First-principles data

formula & symmetry & case & method & remark & result & lab value \\
\hline
WO3 & Pm-3m & - & WC & - & volume per atom 13.9 A^3/atom & WO3 (P21/c): volume = 13.24 Å³/atom (diffraction) \\
Mg$_{2}$SnGeO$_{6}$ & R3, No. 146 & - & rigid-ion Morse (force field) & without LO-TO splitting & highest Γ-point phonon frequency 805 cm^-1 & - \\
Ga$_{4}$TeSe$_{2}$S & P3m1, No. 156 & (0001)-plane biaxial strain: -1.2% & PBE+D3(BJ) & without LO-TO splitting & highest Γ-point phonon frequency 318 cm^-1 & - \\
Ta$_{4}$NbC$_{5}$ & R$\bar{3}$m, No. 166 & -3% [0001] uniaxial strain, lateral dimensions fixed & AM05 & - & DOS near E$_{F}$ (about ±0.2 eV) 0.335 states/eV per atom; E$_{strained}$ − E$_{unstrained}$ 18.75 meV atom⁻¹; axial stress under uniaxial loading (tensile positive) -18.91 GPa & - \\
MnFeNi$_{2}$P$_{2}$ & Pmn2$_{1}$, No. 31 & (001)-plane biaxial strain: -1% & DFT-PBEsol & - & net magnetization 0.46 Bohr magnetons per atom & - \\
LaYAlGaO$_{6}$ & R3, No. 146 & - & DFT-r2SCAN & doubtful: it includes the strain energy of another functional's geometry & formation enthalpy -3.32 eV/atom & - \\
LiLaW2O8 & I-4 & - & DFT-r2SCAN & - & computed bandgap energy 4.44 eV & - \\
GaAlO$_{3}$ & R3c, No. 161 & (0001)-plane biaxial strain: -1% & PBE+D3 & - & reciprocal of the direction-averaged inverse hole effective mass 1.481 m0 & - \\
ScB5P6 & P-62m & at 2 GPa & GFN1-xTB (tight binding) & - & volume per atom 15.2 A^3/atom & - \\
La2MnVO6 & P21/c & - & PBE+U & - & largest local spin magnetic moment μ$_{spin}$ 4.540 μB & - \\
Ga$_{7}$P$_{4}$As$_{2}$Sb & R3m, No. 160 & - & DFT-PBEsol & doubtful: it includes the strain energy of another functional's geometry & formation enthalpy -0.30 eV/atom & - \\
trigonal Cs$_{3}$Bi$_{2}$Br$_{9}$ & - & +1.5% axial strain in the [1$\bar{1}$00] direction & HSE06@PBE & - & computed min. direct gap 3.121 eV & unstrained Cs3Bi2Br9 (P-3m1): band gap = 2.5 eV \\
cubic SrTiO$_{3}$ & Pm$\bar{3}$m, No. 221 & +2% axial strain in the [110] direction & rSCAN & - & E$_{strained}$ − E$_{unstrained}$ 4.070 meV atom⁻¹; axial stress under uniaxial loading (tensile positive) 5.873 GPa & - \\
CdSnGe$_{2}$O$_{7}$ & C2, No. 5 & (001)-plane biaxial strain: -1.6% & r2SCAN+rVV10 & - & electron effective mass 0.27 m0 & - \\
ZnCdCu$_{2}$F$_{8}$ & Cccm, No. 66 & - & DFT-PBE & - & volume per atom 12.0 A^3/atom & - \\
Ta$_{5}$W$_{5}$N$_{12}$ & P321, No. 150 & - & DFT-PBEsol & - & DOS near E$_{F}$ (about ±0.4 eV) 0.357 states/eV per atom & - \\
ZrO2 & Pca21 & - & DFT-PBEsol & - & static relative permittivity 25.9 & ZrO2 (phase not stated): static permittivity = 25 (approximate value) \\
Ga$_{2}$PSb & P3m1, No. 156 & using the In$_{2}$PSb cell parameters & PBE+SOC & doubtful: the gap is so narrow that the bands may be crossed or inverted & computed min. direct gap 0.039 eV & - \\
WZ GaAs & - & - & DFT-PBE & - & mass density 5.055 g cm⁻³; average nearest-neighbor distance ⟨d$_{NN}$⟩ 2.487 Å; length of lattice vector a 4.053 Å; c 6.679 Å; avg. NN distance at the As site (4 neighbors) 2.490 Å & a = 3.989, c = 6.564 Å (powder); GaAs (cubic, F-43m): density = 5.31 g/cm³ (298 K) \\
CoPdNi & P3m1, No. 156 & (11$\bar{2}$0)-plane biaxial strain: +3% & MACE-MPA-0 (machine-learned potential) & - & volume per atom 13.2 A^3/atom & - \\
LuIn$_{2}$Ga & P4/mmm, No. 123 & - & SevenNet-0 (machine-learned potential) & - & min. optical phonon freq. at Γ (imag. as negative) 55.53 cm^-1 & - \\
orthorhombic CaF$_{2}$ & - & - & DFT-PBE & without LO-TO splitting & highest Γ-point phonon frequency 404 cm^-1 & CaF2 (fluorite, Fm-3m): highest zone-centre phonon = 320 cm⁻¹ (Raman spectroscopy) \\
InLi$_{7}$O$_{4}$ & Pmmm, No. 47 & - & DFT-PBE & doubtful: it includes the strain energy of another functional's geometry & formation enthalpy -1.43 eV/atom & - \\
Ce$_{2}$ZnZrO$_{6}$ & Fm$\bar{3}$m, No. 225 & - & DFT-PBE & - & net magnetization 0.20 Bohr magnetons per atom & - \\
CuFeCoAu & Pmm2, No. 25 & (001)-plane biaxial strain: +0.8% & EAM (force field) & - & E$_{strained}$ − E$_{unstrained}$ 0.440 meV atom⁻¹; average of the two in-plane principal stresses (tension taken as positive) 0.702 GPa & - \\
MgCdZnS3 & P3m1 & - & DFT (LDA) & - & electron effective mass 0.15 m0 & - \\
W$_{3}$MoSe$_{4}$Te$_{3}$S & Pm, No. 6 & +3.38% shear, axes [100] and [010] & PET-MAD-S 1.6+D3(BJ) (machine-learned potential) & - & E$_{strained}$ − E$_{unstrained}$ 5.244 meV atom⁻¹; σ$_{shear}$ 2.200 GPa & - \\
RbTe$_{2}$Se$_{6}$ & R$\bar{3}$m, No. 166 & pressurized to 2 GPa & r2SCAN+D3(BJ) & - & DOS near E$_{F}$ (about ±0.4 eV) 0.441 states/eV per atom & - \\
W3ReS8 & Pmm2 & - & GFN1-xTB (tight binding) & doubtful: it relaxed to a cell whose proportions differ from the given one's by over 8% & DOS near E$_{F}$ (about ±0.4 eV) 0.206 states/eV per atom & - \\
LiLaSn$_{2}$O$_{6}$ & P4/mmm, No. 123 & - & MACE-MPA-0 (machine-learned potential) & - & bulk elastic modulus 151 GPa & - \\
YAlO$_{3}$ & R$\bar{3}$c, No. 167 & (0001)-plane biaxial strain: +1.5% & DFT-r2SCAN & without LO-TO splitting & highest Γ-point phonon frequency 754 cm^-1 & - \\
HfAu$_{3}$ & R$\bar{3}$m, No. 166 & - & WC & - & DOS near E$_{F}$ (about ±0.4 eV) 0.637 states/eV per atom & - \\